Simulation summary

Q: What does r²SCAN+U give for Fe₂Ga₂O₉Sb₂ (space group Pbam, No. 55)?
A: The K_0 is 99 GPa.

Q: What does r2SCAN give for B₂HfMo₂ (space group P4/mbm, No. 127)?
A: The K_0 is 254 GPa.

Q: What does r2SCAN give for Ag₂BeSe₄Sn (space group I-4, No. 82)?
A: The K_0 is 56 GPa.

Q: What does r²SCAN+D4 give for AlGeTe₃ (space group P-31m, No. 162)?
A: The K_0 is 27 GPa.

Task: estimate the r2SCAN result for AsBaPd (space group P-6m2, No. 187).
Answer: K_0 65 GPa

Task: estimate the r2SCAN result for O₂Sn₃Sr₉ (space group P-3m1, No. 164).
Answer: K_0 38 GPa

Task: estimate the r2SCAN result for InPt₂Zr (space group Fm-3m, No. 225).
Answer: K_0 174 GPa

Task: estimate the r²SCAN+rVV10 result for Pb4InTe5 (space group I4/mmm).
Answer: K_0 45 GPa

Task: estimate the r2SCAN result for Ag₆O₈Te (space group R-3, No. 148).
Answer: K_0 46 GPa

Task: estimate the r2SCAN result for BiScTe₃ (space group R3m, No. 160).
Answer: K_0 23 GPa

Task: estimate the r²SCAN+rVV10 result for Bi₂TeTl (space group P4/mmm, No. 123).
Answer: K_0 47 GPa

Task: estimate the r²SCAN+U result for Mn₃O₁₂Si₃V₂ (space group Ia-3d, No. 230).
Answer: K_0 162 GPa

Task: estimate the r²SCAN+rVV10 result for Ag₅Pd₃ (space group R-3m, No. 166).
Answer: K_0 143 GPa

Task: estimate the r2SCAN result for NiPdSi₂ (space group P2₁/m, No. 11).
Answer: K_0 172 GPa

Q: What does r2SCAN give for hP12-B₂W?
A: The K_0 is 337 GPa.
Measurements on it find a bulk modulus of 349 GPa (powder, ultrasonic).

Q: What does r2SCAN give for Ni3Ge4 (space group C2/m)?
A: The K_0 is 140 GPa.

Task: estimate the r²SCAN+rVV10 result for S₂SbSc₄ (space group C2/m, No. 12).
Answer: K_0 71 GPa

Q: What does r2SCAN give for Be₂P₄PbSi (space group I-4, No. 82)?
A: The K_0 is 83 GPa.

Q: What does r2SCAN give for PRhTa (space group Pnma, No. 62)?
A: The K_0 is 259 GPa.

Q: What does r²SCAN+U give for B₄FeLi₄Mn₃O₁₂ (space group P1, No. 1)?
A: The K_0 is 98 GPa.

Task: estimate the r2SCAN result for Pd2HfIn (space group Fm-3m).
Answer: K_0 161 GPa

Q: What does r²SCAN+rVV10 give for Bi₄O₄Se₃ (space group Cm, No. 8)?
A: The K_0 is 76 GPa.

Q: What does r²SCAN+rVV10 give for Bi₃InZr₅ (space group P6₃/mcm, No. 193)?
A: The K_0 is 107 GPa.

Task: estimate the r²SCAN+rVV10 result for LiTe₄Y₃ (space group I4/mmm, No. 139).
Answer: K_0 58 GPa